r2SCAN+D3(BJ) predicts that fluorite-type LuH2 has a mean atomic volume of 10 A^3/atom. When it is measured, the volume is 10.62 Å³/atom (diffraction).
DFT-r2SCAN predicts that YInN2 (P4/mmm, #123) has a mean atomic volume of 14 A^3/atom.
MACE-MPA-0+D3(BJ) (machine-learned potential) predicts that Ruddlesden–Popper Sr3Ti2O7 has a mean atomic volume of 13 A^3/atom. Experiment gives it a volume of 12.92 Å³/atom (diffraction).
PET-OMat-S (machine-learned potential) predicts that Na2ScBiSb (P4/nmm, #129) has a mean atomic volume of 31 A^3/atom.
DFT-PBE gives rutile GeO2 (P42/mnm, #136) (under uniaxial strain of +1.5% in the [110] direction) a mean atomic volume of 10 A^3/atom. As measured, unstrained GeO2 (P42/mnm) has a volume of 9.20 Å³/atom (diffraction).
MACE-MPA-0 (machine-learned potential) gives SrCaTi2O6 (P4mm, #99) (biaxial ε_∥ = +1.2%, (001) plane) a mean atomic volume of 12 A^3/atom.
DFT-PBEsol gives LuPt4P2 (P42/mnm, #136) a mean atomic volume of 16 A^3/atom.
MACE-MPA-0 (machine-learned potential) predicts that Ga3AlO6 (R3, #146) (biaxial ε_∥ = -1%, (0001) plane) has a mean atomic volume of 10 A^3/atom.
DFT-PBE gives Ni6Si2Ge (P-6) (at 15 GPa) a mean atomic volume of 11 A^3/atom.
DFT-r2SCAN predicts that TaNb3As2Sb2 (Pmm2, #25) has a mean atomic volume of 19 A^3/atom.
DFT-PBEsol gives In2AlN3 (Cmc21, #36) (biaxial ε_∥ = +1.5%, (100) plane) a mean atomic volume of 14 A^3/atom.
MACE-MPA-0 (machine-learned potential) predicts that YScIn2N4 (P2/m, #10) (under uniaxial strain of +1% in the [100] direction) has a mean atomic volume of 13 A^3/atom.
DFT-r2SCAN gives BaSr2Sn3O9 (P4/mmm, #123) a mean atomic volume of 14 A^3/atom.
CHGNet 0.3.0+D3(BJ) (machine-learned potential) gives tetragonal perovskite BaTiO3 (biaxial ε_∥ = +2%, (001) plane) a mean atomic volume of 13 A^3/atom. In experiments on unstrained BaTiO3 (P4mm), the volume is 12.86 Å³/atom (diffraction).
DFT-PBE gives LaLuAl2O6 (Pm, #6) a mean atomic volume of 12 A^3/atom.
MACE-MPA-0 (machine-learned potential) predicts that PdRhCo4Pt2 (P2/m) has a mean atomic volume of 13 A^3/atom.